r²SCANh predicts that Ge5Si11 (space group P1) has a ΔE_f of 0.01 eV atom⁻¹. DFT-r2SCAN gives TiV6Mo3 (space group P21/m, no. 11) a ΔE_f of -0.07 eV atom⁻¹. DFT-r2SCAN predicts that L12 YPt3 (space group Pm-3m) has a ΔE_f of -1.06 eV atom⁻¹. When YPt3 (Pm-3m) is measured, the formation enthalpy is -347.6 kJ/mol, or -0.9007 eV/atom (direct synthesis calorimetry). r²SCAN+rVV10 predicts that CuV2S4 (space group P3m1) has a ΔE_f of -0.93 eV atom⁻¹.